B2 ruthenium monoaluminide, under 6 GPa | r2SCAN meta-GGA (remark: without LO-TO splitting) | top zone-centre optical mode: 341 1/cm
trigonal titanium(IV) selenide (TiSe$_2$) (space group P$\bar{3}$m1), lattice fixed to that of SnSe$_2$ | PBE+D3(BJ) (remark: without LO-TO splitting) | top zone-centre optical mode: 222 1/cm
α-cobalt metal | MACE-MPA-0 (machine-learned potential) (remark: without LO-TO splitting) | top zone-centre optical mode: 246 1/cm
A-type lutetium sesquioxide (space group P$\bar{3}$m1) | DFT (PBEsol) (remark: without LO-TO splitting) | top zone-centre optical mode: 532 1/cm [experiment: Lu2O3 (Ia-3): highest zone-centre phonon 612 cm⁻¹ (Raman)]
trigonal magnesium cadmium zinc oxide (MgCdZnO$_3$) (space group P3m1), -1% biaxial strain parallel to (11$\bar{2}$0) | DFT (PBEsol) (remark: without LO-TO splitting) | top zone-centre optical mode: 533 1/cm
cubic LiCaHgAl intermetallic (space group F$\bar{4}$3m) | SevenNet-l3i5 (machine-learned potential) (remark: without LO-TO splitting) | top zone-centre optical mode: 264 1/cm
orthorhombic Co$_3$Ni$_3$Cu$_2$ intermetallic (space group Pmm2) | PET-OMat-S (machine-learned potential) (remark: without LO-TO splitting) | top zone-centre optical mode: 289 1/cm
tetragonal SnCs$_2$Br$_4$Cl$_2$ (space group I4/mmm), lattice fixed to that of Rb$_2$SnBr$_4$Cl$_2$ | DFT (PBEsol) (remark: without LO-TO splitting) | top zone-centre optical mode: 286 1/cm
B2 ScAg (space group Pm-3m) | DFT (PBEsol) (remark: without LO-TO splitting) | top zone-centre optical mode: 167 1/cm
trigonal ordered Ge$_{0.625}$Si$_{0.375}$ (space group P3m1), [0001] axis strained uniaxially by -1.2% | Tersoff (force field) (remark: without LO-TO splitting) | top zone-centre optical mode: 503 1/cm
2H-AlAuO$_2$ (space group P6$_3$/mmc) | SevenNet-l3i5 (machine-learned potential) (remark: without LO-TO splitting) | top zone-centre optical mode: 649 1/cm
tetragonal ordered IrGe$_{0.5}$Si$_{0.5}$ (space group P4/mmm) | PET-OMat-S (machine-learned potential) (remark: without LO-TO splitting) | top zone-centre optical mode: 406 1/cm
Lu3GeN3O2 (space group Fmm2) | MACE-MPA-0 (machine-learned potential) (remark: without LO-TO splitting) | top zone-centre optical mode: 890 1/cm
zinc-blende Sn$_{0.5}$Ge$_{0.5}$ | DFT (PBE) (remark: without LO-TO splitting) | top zone-centre optical mode: 218 1/cm
PbTiO3 (space group Pm-3m), at 8 GPa | DFT (PBEsol) (remark: without LO-TO splitting) | top zone-centre optical mode: 533 1/cm [experiment: PbTiO3 (tetragonal, P4mm) at ambient pressure: highest zone-centre phonon 794 cm⁻¹ (single crystal, A1(LO3) mode, Raman)]
hexagonal HfSiC$_2$ (space group P6$_3$mc), under 2.5 GPa | DFT (PBEsol) (remark: without LO-TO splitting) | top zone-centre optical mode: 850 1/cm
B2 nickel monoaluminide, -1.6% biaxial strain parallel to (111) | DFT (PBEsol) (remark: without LO-TO splitting) | top zone-centre optical mode: 329 1/cm
tetragonal ordered InP$_{0.5}$Sb$_{0.5}$ (space group P$\bar{4}$m2) | PET-MAD-S 1.6 (machine-learned potential) (remark: without LO-TO splitting) | top zone-centre optical mode: 295 1/cm
YLuAl2O6 (space group Pmma) | SevenNet-0 (machine-learned potential) (remark: without LO-TO splitting) | top zone-centre optical mode: 743 1/cm
cubic titanium(IV) oxide (TiO$_2$) (space group Fm$\bar{3}$m), lattice fixed to that of ZrO$_2$ | PET-MAD-S 1.6 (machine-learned potential) (remark: without LO-TO splitting) | top zone-centre optical mode: 452 1/cm [experiment: unstrained TiO2 (rutile, P42/mnm): highest zone-centre phonon 24.78 THz (B2g mode, Raman scattering)]
trigonal strontium cerium oxide (SrCeO$_3$) (space group P3m1), +1.6% biaxial strain parallel to (0001) | DFT (PBE) (remark: without LO-TO splitting) | top zone-centre optical mode: 498 1/cm
aluminium nitride (AlN), [0001] axis strained uniaxially by +2% | DFT (PBEsol) (remark: without LO-TO splitting) | top zone-centre optical mode: 695 1/cm [experiment: AlN (F-43m): highest zone-centre phonon 646 cm⁻¹ (film, infrared spectroscopic ellipsometry)]
rhombohedral GaBP$_2$ (space group R3m) | PET-OMAD-S (machine-learned potential) (remark: without LO-TO splitting) | top zone-centre optical mode: 708 1/cm
trigonal NiAl$_2$ intermetallic (space group P$\bar{3}$m1), +1% biaxial strain parallel to (0001) | r2SCAN meta-GGA (remark: without LO-TO splitting) | top zone-centre optical mode: 367 1/cm
trigonal lead tin selenide (Pb$_2$SnSe$_3$) (space group P$\bar{3}$m1) | PW91 (remark: without LO-TO splitting) | top zone-centre optical mode: 149 1/cm
tetragonal hafnium(IV) silicate (HfSiO$_4$) (space group I4$_1$/amd) | DFT (PBEsol) (remark: without LO-TO splitting) | top zone-centre optical mode: 1017 1/cm [experiment: highest zone-centre phonon 1018 cm⁻¹ (Raman spectroscopy)]
LuSi2NbO8 (space group I-4m2) | DFT (PBE) (remark: without LO-TO splitting) | top zone-centre optical mode: 1022 1/cm
MnSe (space group P63/mmc), +0.5% uniaxial strain along [0001] | PET-OMat-S (machine-learned potential) (remark: without LO-TO splitting) | top zone-centre optical mode: 186 1/cm
monoclinic SnSi$_5$Ge$_6$ (space group C2), +2% biaxial strain parallel to (010) | DFT (PBEsol) (remark: without LO-TO splitting) | top zone-centre optical mode: 386 1/cm
hexagonal zirconium(III) nitride (ZrN) (space group P6$_3$/mmc), [0001] axis strained uniaxially by -0.5% | r2SCAN meta-GGA (remark: without LO-TO splitting) | top zone-centre optical mode: 630 1/cm
hexagonal manganese diboride (MnB$_2$) (space group P6/mmm) | MACE-MPA-0 (machine-learned potential) (remark: not the ground state; without LO-TO splitting) | top zone-centre optical mode: 869 1/cm
monoclinic TaMo$_5$ intermetallic (space group P2/m) | PW91 (remark: without LO-TO splitting) | top zone-centre optical mode: 253 1/cm